DFT-PBE run on InN₄ScY₂ (100) (I-4m2, No. 119), 7.2 Å thick layer finished: electron affinity (EA) = 2.6 eV
optB88-vdW run on 3C-SiC (F-43m), (110) surface, 12.3 Å film, hydrogen-capped finished: electron affinity (EA) = 3.3 eV
rev-vdW-DF2 run on r-BN (R3m, No. 160), free-standing 2D crystal, thickness 1 layer finished: electron affinity (EA) = 1.6 eV; vs measured: BN (cubic, F-43m): electron affinity -0.3 eV
HSE06@PBE run on Br₂MoO₂ (Cc, No. 9), free-standing 2D crystal, layer count 2 (remark: doubtful: the step to a band edge, which was taken from another method's bands, may not hold here) finished: electron affinity (EA) = 5.3 eV
DFT-PBE run on Bi3Sb3Se5S4, sheet finished: electron affinity (EA) = 5.1 eV
r2SCAN+rVV10 run on PbSnI6 (R3), sheet, 1 layer finished: electron affinity (EA) = 5.4 eV
PBE+D3(BJ) run on In₂SSe (Cm, No. 8), free-standing 2D crystal, thickness 1 layer (remark: doubtful) finished: electron affinity (EA) = 4.5 eV
PBE+D3(BJ) run on WS3 (P4/ncc), sheet, 2 layers finished: electron affinity (EA) = 4.8 eV
DFT (LDA) run on Sb₂SnTe₄ (R-3m, No. 166), free-standing 2D crystal, layer count 2 finished: electron affinity (EA) = 4.5 eV
HSE06@PBE run on Ge₅Si (010) (Imm2, No. 44), slab thickness 12.0 Å, H-passivated finished: electron affinity (EA) = 3.3 eV
PBE+D3(BJ) run on monoclinic InSe (C2/m), sheet, 1 layer finished: electron affinity (EA) = 3.7 eV; vs measured: InSe (layered, R3m): electron affinity 4.45 eV (few layers)
DFT-r2SCAN run on AlGaInP₃ (110) (C222₁, No. 20), 15.9 Å thick layer finished: electron affinity (EA) = 4.3 eV
DFT (LDA) run on cubic SnTe (001), 12.6 Å thick layer finished: electron affinity (EA) = 3.9 eV; vs measured: SnTe (Fm-3m): electron affinity 4.2 eV (8e+20 carriers per cm³, from Al-Al2O3-SnTe junction, tunnelling)
DFT-r2SCAN run on N₂Na₃O₆P (010) (Imm2, No. 44), 10.5 Å thick layer finished: electron affinity (EA) = 2.8 eV
DFT-r2SCAN run on Pd₂Se₃Te (100) (P2₁, No. 4), 18.2 Å thick layer finished: electron affinity (EA) = 4.3 eV
PBE+D3(BJ) run on AlAs₄Ga₃ (010) (Cm, No. 8), 10.2 Å thick layer finished: electron affinity (EA) = 4.0 eV
DFT-PBE run on wurtzite InN (P63mc), (11-20) surface, 5.3 Å film finished: electron affinity (EA) = 4.6 eV; vs measured: InN (P63mc): electron affinity 5.8 eV (approximate value)
DFT-PBE run on AuLiTe₄ (010) (P2/c, No. 13), 8.8 Å thick layer finished: electron affinity (EA) = 3.6 eV
revPBE run on GeSe, Pb on the Ge site in a sheet, 1 of 16 replaced (remark: doubtful) finished: electron affinity (EA) = 3.1 eV
HSE06@PBE run on scheelite GeHfO₄ (101), 8.8 Å thick layer finished: electron affinity (EA) = 2.4 eV
DFT-PBE run on AlInN₄ScY (010) (Cm, No. 8), 8.8 Å thick layer finished: electron affinity (EA) = 2.8 eV
PBEsol+U run on O₂Ti(B), (100) surface, 11.5 Å thick layer finished: electron affinity (EA) = 4.2 eV; vs measured: TiO2 (phase not stated): electron affinity 4 eV
DFT (LDA) run on moganite (O₂Si) (C2/c, No. 15), (001) surface, 3.4 Å thick layer finished: electron affinity (EA) = 3.1 eV; vs measured: O2Si (amorphous): electron affinity 0.9 eV (298 K)
SCAN run on S₆Sn₂Zr, free-standing 2D crystal finished: electron affinity (EA) = 5.7 eV